trigonal Sc6Sn2O in P-3m1 was studied in DFT-HSE06, where its calculated band gap Eg equals 0.00 eV.

Within HSE12s, Li2AgBiBr6 in R3 (+3% biaxial strain in the (0001) plane, other dimensions held) is found to have a calculated band gap Eg of 3.66 eV.

Within GLLB-SC, tetragonal ZnGeN2 in I-42d is found to have a calculated band gap Eg of 2.75 eV. Experimentally, ZnGeN2 (Pna21) has a band gap of 3.4 eV (vapor-liquid-solid grown, photoluminescence).

Al5Ga in Cmmm was studied in OFR2, where its calculated band gap Eg equals 0.00 eV.

rhombohedral InGa4Al3N8 in R3m was studied in PBEsol+D3, where its calculated band gap Eg equals 1.20 eV.

Within B1WC, trigonal ScNaTe2 in P-3m1 is found to have a calculated band gap Eg of 1.54 eV. As measured, ScNaTe2 (R-3m) has a band gap of 1.2 eV (powder, optical absorption).

orthorhombic Hf2RuN3 in Immm was studied in HISS, where its calculated band gap Eg equals 0.00 eV.

orthorhombic GaAl4PAs4 in Imm2 (under 3 GPa pressure) was studied in DD-RSH-CAM, where its calculated band gap Eg equals 2.26 eV.

Within DFT-HSE06, cubic CaIn2O4 in Fd-3m is found to have a calculated band gap Eg of 3.56 eV. Measurements on CaIn2O4 (Pnma) find a band gap of 3.2 eV (powder, approximate, RuO2-loaded photocatalyst).

Within DFT-HSE06, Sn5Ge2Si3 in Imm2 is found to have a calculated band gap Eg of 0.00 eV.

orthorhombic ScPtNiCu in Pmmm was studied in DFT-HSE06, where its calculated band gap Eg equals 0.00 eV.

Within HSE06+D3(BJ), rhombohedral As2SSe2 in R-3m ((0001) in-plane biaxial strain of -1.5%) is found to have a calculated band gap Eg of 0.87 eV. As measured, unstrained As2SSe2 (amorphous) has an optical gap of 1.62 eV (298 K, photon energy where absorption coefficient is about 8 cm-1, optical transmission).